First-principles data

Compound & Symmetry & System & Functional & Remark & Result & observed \\
\hline
Al$_2$TeO$_6$ & P4$_2$/mnm & - & DFT-r2SCAN & - & bulk modulus 228 GPa & - \\
CdSiP$_2$ & I$\bar{4}$2d & - & HSE06, of the electrons alone, at long wavelengths & - & birefringence 0.045; refractive index 2.998 & size of the birefringence 0.05 (at 1060 nm, optically negative), refractive index 3.379 (at 632.8 nm, along c, 300 K) \\
CuGa3P2Se2 & P-4m2 & - & HSE06 with spin-orbit coupling where it matters, at 300 K & - & density-of-states mass of the holes in HSE06 0.64 mₑ & - \\
TlPr$_4$Te$_3$ (thallium praseodymium telluride) & I4/mmm & - & r2SCAN+rVV10 & 4f moments left out & magnetic moment 0.00 μB per atom & - \\
Sc$_4$Bi$_3$Se (scandium bismuth selenide) & Cmmm & - & r2SCAN+rVV10 & - & density 7.32 g/cm³; energy above competing phases 43 meV/atom; cohesive energy 4.47 eV/atom; states at Fermi level 0.33 per eV per atom & - \\
YMn2O5 & Pbam & - & DFT-r2SCAN & - & magnetic moment 0.00 μB per atom & - \\
PdS (palladium sulfide) & P4$_2$/mmc & temperature: 300, mass of: S, mass: 79.0 & Boltzmann equation in r2SCAN, with S's mass set to 79 & - & mean width of the phonons, as a share of their frequency, at 300 K by the Boltzmann equation in r2SCAN, with one element's mass changed 0.46 %; share of the lattice thermal conductivity that is tunnelling between modes at 300 K by the Boltzmann equation in r2SCAN, with one element's mass changed 0.29 %; share of the heat-carrying phonons' scattering that is by four-phonon collisions at 300 K by the Boltzmann equation in r2SCAN, with one element's mass changed 8.8 %; free path beyond which half of the heat is carried at 300 K by the Boltzmann equation in r2SCAN, with one element's mass changed 93.8 nm & - \\
Nb$_2$NiTe$_2$O$_{10}$ & P$\bar{1}$ & - & r2SCAN+DMFT at 600 K with no U on the anions & - & photon energy at which an insulator's absorption reaches 5 per μm by DMFT 3.4 eV; solar absorptance of a 200 nm film by DMFT 3.7 %; absorption coefficient at 633 nm by DMFT 0.0 per μm; reflectance at 633 nm by DMFT 17 %; gap of the paramagnet in DMFT's optics 2.6 eV & - \\
Be$_2$Ge$_2$AsP$_3$ & C2 & temperature: 300, carriers: holes, doping: 19 & DFT-r2SCAN & - & mobility of holes at 300 K by AMSET along the second-best axis 540 cm²/(V s); share of polar phonons in the pure crystal's scattering of holes at 300 K 85 %; rate at which polar phonons scatter holes in the pure crystal at 300 K 7.0 per ps; mobility with 10¹⁹ holes per cm³ at 300 K by AMSET 137 cm²/(V s); conductivity with 10¹⁹ holes per cm³ at 300 K by AMSET 220 S/cm; peak power factor with holes at 300 K by AMSET along the best axis 27.2 μW/(cm K²) & - \\
Sc3Sb2Se & Immm & - & DFT-r2SCAN & - & bulk modulus 74 GPa & - \\
CdCN2 & R-3m & - & DFT-HSE06 & - & calculated band gap 3.59 eV & - \\
V5C2 & P-1 & (111) surface & DFT-r2SCAN & - & surface energy 3.04 J/m² & - \\
Mg$_4$VO$_5$ (magnesium vanadium oxide) & C2/m & temperature: 300, mass of: V, mass: 24.3 & Boltzmann equation in r2SCAN, with V's mass set to 24.3 & - & mean width of the phonons, as a share of their frequency, at 300 K by the Boltzmann equation in r2SCAN, with one element's mass changed 0.61 %; share of the lattice thermal conductivity that is tunnelling between modes at 300 K by the Boltzmann equation in r2SCAN, with one element's mass changed 2.11 %; share of the heat-carrying phonons' scattering that is by four-phonon collisions at 300 K by the Boltzmann equation in r2SCAN, with one element's mass changed 8.7 %; free path beyond which half of the heat is carried at 300 K by the Boltzmann equation in r2SCAN, with one element's mass changed 38.3 nm & - \\
InAl$_3$Sb$_4$ (indium aluminum antimonide) & P$\bar{4}$3m & - & HSEsol & - & volume 29.9 Å³ per atom & - \\
Cu3PS4 & Pmn21 & - & r2SCAN+rVV10 & - & bulk modulus 92 GPa & - \\
Ti3SnO8 & Cmmm & - & r2SCANh & without LO-TO splitting & highest zone-center phonon 815 cm⁻¹ & - \\